First-principles data

| formula | space group | system | method | result | experiment |
|---|---|---|---|---|---|
| CeNiGa2 | Cmmm, #65 | - | r2SCAN | density 7.40 g cm⁻³; atomisation energy per atom 4.22 eV/atom; density of states at the Fermi level 0.87 per eV per atom | - |
| K2Ti2O5 | C2/m, #12 | - | HSE06 | magnetic moment per atom 0.00 Bohr magnetons per atom | - |
| ScMg2H6 | I4/mmm, #139 | - | PBE | density 2.05 g cm⁻³; energy relative to the most stable decomposition products 70 meV atom⁻¹; atomisation energy per atom 2.58 eV/atom; density of states at the Fermi level 0.18 per eV per atom | - |
| AgTcO4 | I-42m, #121 | - | r²SCAN+rVV10 | magnetic moment per atom 0.00 Bohr magnetons per atom | - |
| MgCoTe2 | I-42d, #122 | - | r²SCAN+rVV10 | V/N 29.7 Å³ per atom | - |
| KNaEuNbO5 | P4/nmm, #129 | - | r2SCAN | density 4.85 g cm⁻³; energy relative to the most stable decomposition products -28 meV atom⁻¹; atomisation energy per atom 5.51 eV/atom | - |
| KIn4 | I4/mmm, #139 | - | r2SCAN | V/N 30.0 Å³ per atom | - |
| alpha-NaAlO2 | R-3m | - | r2SCAN | enthalpy of formation -2.79 eV/atom | NaAlO2 (Pna21): formation enthalpy -1130 kJ/mol (298 K, thermochemical tables) |
| Cu2Sb | Fm-3m, #225 | - | r²SCAN+rVV10 | magnetic moment per atom 0.00 Bohr magnetons per atom | - |
| Co2O(PO4) | P4122, #91 | - | r²SCAN+U | largest atomic magnetic moment 2.94 μ_B; saturation magnetic polarisation J_s 0.00 T; energy advantage of parallel spin alignment over the best alternative arrangement -105 meV per magnetic atom | - |
| Co2CrBr6 | Pnnm, #58 | - | a learned potential, harmonic, on a structure that the potential relaxed and DFT didn't | lowest Γ-point optical phonon frequency from a machine-learned potential (negative if imaginary) 40 cm-1; highest zone-centre mode wavenumber from an ML force field neglecting LO/TO splitting 271 cm-1; MLIP-predicted frequency of the softest cell-doubling mode (negative for an unstable mode) 28 cm-1; largest imaginary phonon frequency from a machine-learning potential (given as negative, 0 if none) 0 cm-1; highest phonon frequency from a machine-learned interatomic potential 271 cm-1; average phonon frequency from a machine-learning interatomic potential 127 cm-1 | - |
| MgV2O5 | Cmcm | - | r²SCAN+U | enthalpy of formation -2.63 eV/atom | - |
| full-Heusler Ba2AuSb | - | - | r²SCAN+rVV10 | m*_e along the lightest axis 0.20 m₀; maximum directional electron effective mass 0.20 m₀; m*_DOS,e 0.96 m₀; interband spacing to the next-higher band at the electron band edge 0.76 eV; smallest splitting between the lowest and next conduction bands near the conduction band minimum 0.60 eV; hole effective mass in the lightest direction 0.28 m₀ | - |
| ScMgIn | Cmmm | (131) surface | r2SCAN | workfunction 3.98 eV | - |
| Na2CdGeO4 | I-42m, #121 | - | r²SCANh | calculated direct band gap 3.65 eV; density 4.30 g cm⁻³; energy relative to the most stable decomposition products 34 meV atom⁻¹ | - |
| TaMoN2 | P4/mmm, #123 | - | PBE | density 12.06 g cm⁻³; energy relative to the most stable decomposition products 309 meV atom⁻¹; atomisation energy per atom 6.72 eV/atom; density of states at the Fermi level 0.55 per eV per atom | - |
| Cs2TlWBr6 | Fm-3m, #225 | - | r²SCAN+rVV10 | density 5.16 g cm⁻³; atomisation energy per atom 3.33 eV/atom | - |
| LuOI | P4/nmm, #129 | - | HSE06 | calculated direct band gap 4.56 eV | - |
| Li11Sb2N7 | P1 | - | r²SCAN+rVV10 | magnetic moment per atom 0.00 Bohr magnetons per atom | - |
| Ca3As4 | Fdd2, #43 | gap: G0W0, wavelength: 589, thickness: 500 | r²SCAN with independent particles and G0W0's gap | variation of the optical absorption onset with polarisation 0.18 eV; absorption coefficient at 589 nm 30.93 per μm; photovoltaic efficiency limit for an absorber thickness of 500 nm 21.9 %; ε_∞ (IPA) 10.86 | - |
| UPtAs | Cc, #9 | - | r2SCAN | density 13.17 g cm⁻³; energy relative to the most stable decomposition products 36 meV atom⁻¹; atomisation energy per atom 5.65 eV/atom; density of states at the Fermi level 0.72 per eV per atom | - |
| EuMoN2 | P63/mmc, #194 | - | PBE | density 9.39 g cm⁻³; energy relative to the most stable decomposition products 63 meV atom⁻¹; atomisation energy per atom 5.46 eV/atom; density of states at the Fermi level 0.22 per eV per atom | - |
| BaPdAgPb2 | Cmce, #64 | non-spin-polarized | r2SCAN | enthalpy of formation -0.47 eV/atom | - |
| SrGd2Fe2O7 | Cmc21, #36 | - | r²SCAN+U | calculated E_g 2.77 eV | - |
| MnCrCl4 | Fdd2 | element: Cr | r²SCAN+U+V | average linear-response Hubbard U (r2SCAN) 5.35 eV; average metal–ligand intersite Hubbard V from linear response (r2SCAN) 0.19 eV | - |
| Mn(OH)2 | P212121, #19 | - | r²SCAN+rVV10 | largest atomic magnetic moment 3.94 μ_B; saturation magnetic polarisation J_s 0.00 T; energy advantage of parallel spin alignment over the best alternative arrangement -99 meV per magnetic atom | Mn(OH)2 (P-3m1): ordered moment 4.95 μB (for Mn, at a low temperature) |
| BeB7 | Cm, #8 | compare: mixture | BEEF-vdW against the same mixture | ΔE vs. competing-phase mixture (BEEF-vdW) -47 meV atom⁻¹ | - |
| Cs4Cu2Fe4O9 | C2, #5 | - | r2SCAN | calculated direct band gap 2.31 eV | - |
| Sr3GdMn2O8 | Amm2, #38 | - | r2SCAN | enthalpy of formation -2.89 eV/atom | - |
| BiIrSe | P213, #198 | - | a Pourbaix diagram (r²SCAN, with tabulated energies of ions and oxides) | maximum percentage of non-O, non-H atoms lost to dissolution or gas evolution at pH 7 from −0.7 to 0.7 V 33 %; volume of oxygen-bearing solid products relative to the original volume at the maximum Pourbaix decomposition energy (pH 7, −0.7 to 0.7 V) 0.0; maximum Pourbaix decomposition energy at pH 7 from −0.7 to 0.7 V 0.39 eV/atom | - |
| Cm2O2(CN2) | P-3m1, #164 | - | r2SCAN | enthalpy of formation -2.18 eV/atom | - |
| MnOF | Pmn21 | - | r²SCAN+rVV10 | largest atomic magnetic moment 3.31 μ_B; saturation magnetic polarisation J_s 0.00 T; energy advantage of parallel spin alignment over the best alternative arrangement -1.2 meV per magnetic atom | - |